Computed values

baryte (BaSO₄); HSE06+D3; bulk modulus: 60 GPa [expt.: bulk modulus 54.5 GPa (barite)]
CaAlSiN3 in Cc, on the r2SCAN structure; QSGW with the vertex; computed least direct gap: 6.23 eV [expt.: CaAlSiN3 (orthorhombic, Cmc21): band gap 4.91 eV]
LiCrGe2O6 in P21/c; PBE+D3; volume: 10.9 Å³ per atom [expt.: volume 10.79 Å³/atom (295 K, diffraction)]
monoclinic TiMgLa₂O₆ in P2₁/c, #14; HSE06+D3; volume: 11.8 Å³ per atom [expt.: volume 12.10 Å³/atom (diffraction)]
orthorhombic Ba₄B₁₁O₂₀F in Cmc2₁, #36, geometry: r2SCAN; B3LYP; computed least direct gap: 7.00 eV
rhombohedral BiAgP₂Se₆ in R3̄, #148; BLYP (remark: it relaxed far from the starting structure); formation energy: -0.18 eV per atom
orthorhombic Nb₂NiO₆ in Pbcn, #60; B3LYP; lattice constant a: 14.161 Å; lattice constant b: 5.761 Å; lattice constant c: 5.062 Å [expt.: a = 14.023, b = 5.677, c = 5.018 Å (columbite, orthorhombic, 300 K, Pbcn setting, powder XRD, on the paper's own axes)]
monoclinic AuSe in C2/m, #12; BEEF-vdW; volume: 27.0 Å³ per atom [expt.: volume 23.02 Å³/atom (diffraction)]